Simulation summary

Calculations on Ir<sub>5</sub>CuAl<sub>4</sub> intermetallic [#123] (-1.5% equibiaxial strain in (001)) with HSE06 hybrid DFT yield a calculated E<sub>g</sub> of 0.0 eV.

With GW (G0W0@PBE), we obtain for HfGeO<sub>4</sub> [#65] a calculated E<sub>g</sub> of 3.3 eV.

With HSE06 hybrid DFT, we obtain for gadolinium hydride (GdH<sub>3</sub>) [#194] (-2% equibiaxial strain in (0001)) a calculated E<sub>g</sub> of 0.0 eV. In experiments on GdH3 (P-3c1), the optical gap is 2.55 eV (at an unstated temperature, by optical transmission, on a film).

Calculations on Ga<sub>2</sub>BPAs<sub>2</sub> [#44] (+1% equibiaxial strain in (001)) with TASK yield a calculated E<sub>g</sub> of 0.8 eV.

Calculations on Si<sub>2</sub>H<sub>6</sub>O<sub>2</sub>S [#63] with DD-r2SCANH yield a calculated E<sub>g</sub> of 6.7 eV.

Calculations on La<sub>2</sub>Na<sub>2</sub>SbCl<sub>5</sub> [#139] (pressurized to 1 GPa) with r2SCAN+D3(BJ) yield a calculated E<sub>g</sub> of 0.1 eV.

With DFT (PBEsol), we obtain for IrAl<sub>2</sub> intermetallic [#225] (+2% axial strain in the [111] direction) a calculated E<sub>g</sub> of 0.0 eV.

Calculations on C<sub>6</sub>N<sub>6</sub>O<sub>3</sub> [#14] (pressurized to 6 GPa) with rVV10 yield a calculated E<sub>g</sub> of 3.2 eV.

Calculations on La<sub>4</sub>Ag<sub>2</sub>CdGa intermetallic [#166] (at the lattice parameters of La<sub>4</sub>Ag<sub>2</sub>InGa) with r2SCAN meta-GGA yield a calculated E<sub>g</sub> of 0.0 eV.

Calculations on nickel gallium fluoride (NiGaF<sub>5</sub>) [#71] with DFT (PBEsol) yield a calculated E<sub>g</sub> of 0.4 eV.

Calculations on Hf<sub>4</sub>S<sub>4</sub>Se<sub>3</sub>Te [#156] with r2SCAN+rVV10 yield a calculated E<sub>g</sub> of 0.0 eV.

Calculations on In3Al2P5 [C2/m] with v2-sregTM yield a calculated E<sub>g</sub> of 0.0 eV. Experiment gives In3Al2P5 (alloy, P63mc) a band gap of 2.23 eV (nanostructure, 300 K, photoluminescence).

Calculations on In<sub>3</sub>P<sub>2</sub>As [#139] with DFT (PBEsol) yield a calculated E<sub>g</sub> of 0.0 eV.

With TASK, we obtain for CsRbMgCrH6 [P3m1] (spins ferromagnetic) a calculated E<sub>g</sub> of 0.9 eV.

Calculations on gamma-CuTi (+1.5% [110]/[001] shear strain) with HSE06 hybrid DFT yield a calculated E<sub>g</sub> of 0.0 eV.

With HSE06 hybrid DFT, we obtain for HfCu<sub>2</sub>S<sub>2</sub>Se [#12] a calculated E<sub>g</sub> of 1.4 eV.